Simulation summary

DFT-LDA predicts that B1 ScN has a density of states N(E) averaged over approximately EF ± 0.2 eV of 0.031 states/eV per atom.
DFT (PBE) gives rhombohedral BaAl2SnO6 (space group R32) a calculated bandgap energy of 0.4 eV.
r2SCAN+rVV10 predicts that CrBr3 (space group R-3) (remark: without LO-TO splitting) has a highest-frequency Γ mode without LO–TO splitting of 305 cm-1. In experiments on it, the highest zone-centre phonon is 278 cm⁻¹ (rhombohedral BiI3 type, single crystal, Raman spectroscopy).
DFT (PBEsol) gives Li3Co2TaO6 (space group C2/m) a density of 6.178 g cm⁻³, a mean nearest-neighbour distance of 1.980 Å, a unit-cell edge length a of 15.03 Å, a b lattice parameter of 3.011 Å, a length of lattice vector c of 5.203 Å and a ∠(a, c) of the conventional cell of 108.4 degrees.
DFT (PBEsol) gives ZnGeN2 (space group P21/c) (-0.75% biaxial strain in the (001) plane) a unit-cell edge length a of 5.441 Å, a b lattice parameter of 6.334 Å, a length of lattice vector c of 5.515 Å, a density of 5.802 g cm⁻³, a mean nearest-neighbour distance of 1.894 Å and a d_min(Zn–first shell) of 1.968 Å.
DFT (PBE) predicts that tetragonal PbTiO2S (space group P4/mmm) has a G_VRH of 64.49 GPa, an aggregate Young's modulus Y (VRH) of 163.4 GPa, an elastic constant C11 of 266.8 GPa, an elastic constant C12 of 138.0 GPa and an elastic constant C13 of 38.41 GPa.
DFT (r2SCAN) predicts that monoclinic Y2HfTiO7 (space group Cm) (at 10 GPa) has a calculated bandgap energy of 3.4 eV.
DFT (r2SCAN) gives hexagonal Ca2H3AsO6 (space group P-62m) (remark: doubtful: two programs disagree under PBEsol) a mh* (harmonic average over directions) of 1.349 m₀ and an elastic constant C44 of -47.77 GPa.
DFT (PBE) predicts that tetragonal Ba2Mn2Sb3Bi (space group I4mm) (+3% (001) biaxial strain, out-of-plane dimension fixed) has a mean nearest-neighbour distance of 3.126 Å, a d_min(Sb–first shell) of 2.775 Å and a distance from antimony to the furthest atom in its first coordination sphere of 3.651 Å.
DFT (PBE) predicts that CdHgTe2 (space group P-4m2) has a volume of 37 Å^3/atom.
DFT (r2SCAN) gives SrGa2PbO6 (space group R-3) (at 3 GPa) a calculated bandgap energy of 2.8 eV.
DFT (r2SCAN) gives ScZnAlO4 (space group R3m) (-1% biaxial strain in the (0001) plane) a total energy per atom referenced to zero strain of 2.360 meV atom⁻¹ and a half-trace of the in-plane stress tensor (compression negative) of -3.487 GPa.
GFN1-xTB (tight binding) gives WMo3S8 (space group Pmm2) (remark: doubtful: it relaxed to a cell whose proportions differ from the given one's by over 8%) a me* of 0.83 m₀.
DFT (r2SCAN) predicts that sphalerite ZnTe (at 1 GPa) has a volume of 28 Å^3/atom. When ZnTe (F-43m) at ambient pressure is measured, the volume is 28.08 Å³/atom (diffraction).
PW91 predicts that rhombohedral ScBiO3 (space group R3c) (remark: doubtful) has a mh* (harmonic average over directions) of 2.207 m₀.
MACE-MPA-0 (machine-learned potential) gives 2H-AlP (at 4 GPa) a volume of 20 Å^3/atom.